Calculated properties

According to vdW-DF3-opt1, W (space group Pm-3n) has a Poisson's ratio νH in the Hill approximation of 0.309, a polycrystalline longitudinal elastic wave velocity vl of 5.117 km s⁻¹, a transverse acoustic velocity vT in polycrystalline form of 2.688 km s⁻¹ and a Debye temperature derived from elastic moduli of 354.8 K. When W (A2, Im-3m) is measured, the Debye temperature is 383 K. When W (Im-3m) is measured, the transverse speed of sound is 2887 m/s (293 K, annealed). When W (Pm-3n) is measured, the longitudinal speed of sound is 4.907 km/s (film, picosecond ultrasonics). When W (phase not stated) is measured, the Poisson's ratio is 0.28 (nominal handbook value).